First-principles data

When Gd$_{2}$MoO$_{5}$ [C2/m, #12] is calculated with r²SCAN, the volume is 13.7 Å³/atom.
We ran HSE06 on SrTcO$_{3}$ [Cmc2$_{1}$, #36] and found that its calculated band gap is 2.85 eV.
We ran r²SCAN on a Mg$_{3}$MoN$_{4}$(001) slab [Fmm2, #42] (remark: may be polar) and found that its surface energy is 1.64 J/m2.
When rhombohedral perovskite BaCeO$_{3}$ is calculated with r²SCAN, the formation energy is -3.42 eV/atom. Experimentally, BaCeO3 (Pnma) has a formation enthalpy of -1690 kJ/mol (298.15 K, solution calorimetry in HCl + KI).
We ran r²SCAN on the (130) surface of HgCd2Te3 [Imm2] and found that its surface energy is 0.27 J/m2.
We ran r²SCAN on Mg$_{5}$I$_{2}$O$_{12}$ [R-3, #148] and found that its volume is 10.6 Å³/atom.
We ran r²SCAN on Ni$_{10}$Co$_{7}$Fe$_{6}$Si$_{7}$O$_{40}$ [Cm, #8] and found that its magnetic moment is 0.59 μB/atom.
We ran r²SCAN on Au2IrO3 [C2/m] and found that its formation energy is -0.25 eV/atom.
When MoBr$_{3}$ [P6$_{3}$/mcm, #193] is calculated with r2SCAN+U+rVV10, the volume is 29.9 Å³/atom. When MoBr3 (Pmmn) is measured, the volume is 28.53 Å³/atom (diffraction).
We ran BEEF-vdW on ZrTa$_{2}$C$_{2}$ [R-3m, #166] (compare: mixture) and found that its formation energy in BEEF-vdW is -0.710 eV per atom, its spread of the formation energy over BEEF-vdW's ensemble is 0.157 eV per atom, its spread of the energy above the mixture of its competing phases is 11 meV per atom and its share of the ensemble in which it lies below the mixture of its competing phases is 79 %.
We ran r²SCAN on In$_{2}$Ge$_{2}$O$_{7}$ [Fd-3m, #227] and found that its bulk modulus is 229 GPa.
We ran r²SCAN on Ag$_{2}$Nb$_{2}$S$_{5}$ [Pnma, #62] and found that its formation energy is -0.85 eV/atom.
We ran r2SCAN+U on Na$_{7}$TaMo$_{4}$Tc$_{3}$O$_{24}$ [P1, #1] and found that its magnetisation with spins free to turn is 0.00 T and its net moment per magnetic atom with spins free to turn is 0.00 μB.
When VCr$_{2}$C [Cmcm, #63] is calculated with r²SCAN, the density is 7.03 g/cm³, the energy above competing phases is 199 meV/atom, the cohesive energy is 4.92 eV/atom and the states at Fermi level is 0.72 per eV per atom.
We ran r2SCAN+U on FeMoF$_{6}$ [P2/m, #10] and found that its density is 3.43 g/cm³ and its energy above competing phases is 29 meV/atom.
When Bi2NiMnO6 [C2/c] is calculated with r2SCAN+U, the volume is 11.7 Å³/atom.